First-principles data

formula, symmetry, system, experimental value, method, remark, result
PbGe4Se5, "Immm, No. 71", -, -, SevenNet-l3i5 (machine-learned potential), -, cell volume per atom 24.4 Å^3/atom
β-Cu2As2O7, -, +0.8% axial strain in the [001] direction, "unstrained Cu2As2O7 (C2/c): volume = 12.40 Å³/atom (293 K, diffraction)", PET-OMat-S (machine-learned potential), -, cell volume per atom 13.3 Å^3/atom
V3Te2Se4, "Cm, No. 8", +2% axial strain in the [010] direction, -, r2SCAN+D3(BJ), -, "density of electronic states g(E) within roughly 0.2 eV on either side of the Fermi level 0.471 states/eV per atom; strain-induced change in total energy 2.395 meV/atom; uniaxial stress (+ tensile, − compressive) 2.081 GPa"
GdSBr, "P4/nmm, No. 129", -, -, LDA, -, theoretical energy gap 0.60 eV
LiRhSe2, P-3m1, at 4 GPa, -, r2SCAN, -, cell volume per atom 17.0 Å^3/atom
In6As5Sb, "P3m1, No. 156", -, -, MACE-MPA-0+D3(BJ) (machine-learned potential), without LO-TO splitting, maximum zone-center phonon frequency (no LO-TO splitting) 221 cm-1
Li2BeSn, "F-43m, No. 216", -, -, PBEsol, -, frequency of the lowest Γ-point optical mode (negative values denote imaginary frequencies) 262.2 cm-1
Ag7Cu, "C2/m, No. 12", -, -, GFN1-xTB (tight binding), -, bulk elastic modulus 109 GPa